Ta4NbWCN5 (Pm), ε_[010] = +1.5%, uniaxial
functional: DFT-PBE
V/N: 11.6 A^3/atom

SnWS3Se (P3m1), +1% (0001) biaxial strain
functional: r²SCAN+D3(BJ)
V/N: 21.1 A^3/atom

MgGeO2 (P4mm)
functional: rev-vdW-DF2
remark: doubtful: the cell is unstable against strain in DFT
second-order elastic constant C11: 68.53 GPa
second-order elastic constant C12: 82.34 GPa
second-order elastic constant C13: 4.33 GPa
second-order elastic constant C33: 14.31 GPa
second-order elastic constant C44: -10.07 GPa

Mg2CdO3 (Immm)
functional: optB88-vdW
harmonic average of the effective mass of holes over crystal directions: 1.276 m₀

ordered PbZr0.5Ti0.5O3 (Pmm2)
functional: DFT-PBEsol
mean high-frequency relative permittivity: 6.537
orientationally averaged refractive index in the long-wavelength limit: 2.557
lab value: PbZr0.5Ti0.5O3 (alloy, P4mm): refractive index 2.54 (film, ellipsometry at 633 nm); PbZr0.5Ti0.5O3 (perovskite, P4mm): electronic permittivity 5.64 (film, spectroscopic ellipsometry)

TiVCl6 (P-31m), ε_[0001] = -0.8%, uniaxial
functional: vdW-DF-cx
total magnetic moment per atom: 0.24 μB per atom

gamma-Si3N4 (Fd-3m)
functional: revPBE
remark: doubtful: it includes the strain energy of another functional's geometry
total-energy difference E − E_P63/m: 162.6 meV/atom

MnFe3 (Pmm2)
functional: DFT-PBEsol
ΔE_f: -0.04 eV per atom